Simulation summary

formula & symmetry & system & theory & remark & highest Γ-point phonon frequency [cm-1] & lab value \\
\hline
Zr3SeS5 & R3 & -1% biaxial strain in the (0001) plane & PET-OMAD-S+D3(BJ) (machine-learned potential) & without LO-TO splitting & 344 & - \\
InGa4P5 & R3m & - & DFT-HSE06 & without LO-TO splitting & 393 & - \\
skippenite (Bi2Se2Te) & R-3m & +1.5% biaxial strain in the (0001) plane & r2SCAN+D3(BJ) & without LO-TO splitting & 166 & unstrained Bi2Se2Te (rhombohedral tetradymite-type, R-3m): highest zone-centre phonon = 159 cm⁻¹ (300 K, polarised micro-Raman) \\
niobium monoarsenide (NbAs) & I4$_{1}$md, tetragonal & +5.4% shear strain between [100] and [001] & DFT-r2SCAN & without LO-TO splitting & 276 & unstrained NbAs (body-centred tetragonal, non-centrosymmetric (C4v), I41md): highest zone-centre phonon = 275 cm⁻¹ (single crystal, 300 K, Raman spectroscopy) \\
MgLaCu$_{2}$ & Fm-3m, cubic & +3.6% biaxial strain in the (111) plane & DFT-r2SCAN & without LO-TO splitting & 245 & - \\
scheelite-type calcium molybdenum oxide & I4$_{1}$/a, tetragonal & - & DFT-PBEsol & without LO-TO splitting & 879 & highest zone-centre phonon = 877 cm⁻¹ (Raman spectroscopy) \\
In$_{2}$Sc$_{2}$AlN$_{5}$ & R3m, rhombohedral & on the lattice of Y2Sc2AlN5 & DFT-PBEsol & without LO-TO splitting & 615 & - \\
CoNiCu$_{8}$ & P2/m, monoclinic & - & SevenNet-l3i5 (machine-learned potential) & without LO-TO splitting & 285 & - \\
Co$_{2}$AlSi$_{2}$ & P-3m1, trigonal & +3% biaxial strain in the (0001) plane & DFT-HSE06 & without LO-TO splitting & 452 & - \\
OsSi$_{4}$As$_{4}$ & P1, triclinic & on the lattice of OsSi4P4 & DFT-PBEsol & without LO-TO splitting & 518 & - \\
full-Heusler NbRu$_{2}$Ga & - & - & DFT-PBEsol & without LO-TO splitting & 238 & - \\
MnCuP$_{4}$ & P2/m, monoclinic & - & DFT-HSE06 & without LO-TO splitting & 488 & - \\